## trigonal Zr₁₀CuSn₇ (P3̄1m)
r2SCAN results
principal EFG component Vzz at the Cu site: -0.57 ×10²¹ V/m²
ηQ(Cu): 0.00
modulus of the copper nuclear quadrupole coupling e²Qq/h: 3.01 MHz
highest ν_NQR(Cu): 1.51 MHz

## rhombohedral Rb₃Sc₃ZrSe₈ (R3̄m)
r2SCAN+rVV10 results
principal EFG component Vzz at the Rb site: -6.71 ×10²¹ V/m²
ηQ(Rb): 0.56
modulus of the rubidium nuclear quadrupole coupling e²Qq/h: 21.6 MHz
highest ν_NQR(Rb): 11.4 MHz
principal EFG component Vzz at the Sc site: -0.34 ×10²¹ V/m²
ηQ(Sc): 0.92

## NiAl3 (Pnma)
r2SCAN results
principal EFG component Vzz at the Ni site: -0.62 ×10²¹ V/m²
ηQ(Ni): 0.92
modulus of the nickel nuclear quadrupole coupling e²Qq/h: 2.43 MHz
highest ν_NQR(Ni): 1.37 MHz

## tetragonal Sr₂RhZn₃Ga₄ (P4̄m2)
r2SCAN results
principal EFG component Vzz at the Rh site: 1.91 ×10²¹ V/m²
ηQ(Rh): 0.00

## cubic CaBi₄Cu₃O₁₂ (Im3̄)
r2SCAN+U results
principal EFG component Vzz at the Ca site: 0.00 ×10²¹ V/m²
principal EFG component Vzz at the Bi site: -2.81 ×10²¹ V/m²
ηQ(Bi): 0.00
modulus of the bismuth nuclear quadrupole coupling e²Qq/h: 28.7 MHz
highest ν_NQR(Bi): 4.78 MHz
principal EFG component Vzz at the Cu site: -6.58 ×10²¹ V/m²

## MnZn2 (I4/mmm)
r2SCAN results
principal EFG component Vzz at the Mn site: 0.20 ×10²¹ V/m²
ηQ(Mn): 0.00
modulus of the manganese nuclear quadrupole coupling e²Qq/h: 1.57 MHz
highest ν_NQR(Mn): 0.472 MHz
principal EFG component Vzz at the Zn site: -1.16 ×10²¹ V/m²
ηQ(Zn): 0.00

## Na2Fe(SO4)F3 (P21/m)
r2SCAN+U results
principal EFG component Vzz at the Fe site: 4.49 ×10²¹ V/m²
ηQ(Fe): 0.88
principal EFG component Vzz at the S site: -3.28 ×10²¹ V/m²
ηQ(S): 0.97
modulus of the sulfur nuclear quadrupole coupling e²Qq/h: 5.51 MHz
highest ν_NQR(S): 3.16 MHz

## tetragonal YNiIrGe₂ (I4̄m2)
r2SCAN results
principal EFG component Vzz at the Ge site: -5.35 ×10²¹ V/m²
ηQ(Ge): 0.84
modulus of the germanium nuclear quadrupole coupling e²Qq/h: 25.3 MHz
highest ν_NQR(Ge): 3.97 MHz

## tetragonal MnFe₂F₈ (I4̄2m)
r2SCAN+U results
principal EFG component Vzz at the Mn site: 3.46 ×10²¹ V/m²
ηQ(Mn): 0.00
modulus of the manganese nuclear quadrupole coupling e²Qq/h: 27.6 MHz
highest ν_NQR(Mn): 8.29 MHz
principal EFG component Vzz at the Fe site: -2.87 ×10²¹ V/m²
ηQ(Fe): 0.39

## 3R-niobium diselenide
r2SCAN+rVV10 results
principal EFG component Vzz at the Nb site: -7.84 ×10²¹ V/m²
ηQ(Nb): 0.00
modulus of the niobium nuclear quadrupole coupling e²Qq/h: 60.6 MHz
highest ν_NQR(Nb): 10.1 MHz
expt.: NbSe2 (P63/mmc): quadrupole coupling = 62 MHz (for Nb, roughly, for ⁹³Nb, above the charge-density-wave transition, by nuclear magnetic resonance)

## monoclinic K₂In₃Cl₈ (C2/m)
r2SCAN+rVV10 results
principal EFG component Vzz at the K site: -1.63 ×10²¹ V/m²
ηQ(K): 0.18
modulus of the potassium nuclear quadrupole coupling e²Qq/h: 2.38 MHz
highest ν_NQR(K): 1.20 MHz

## monoclinic CsAgVBr₆ (C2)
r2SCAN+U+rVV10 results
principal EFG component Vzz at the V site: -8.29 ×10²¹ V/m²
ηQ(V): 0.23
modulus of the vanadium nuclear quadrupole coupling e²Qq/h: 10.4 MHz
highest ν_NQR(V): 2.22 MHz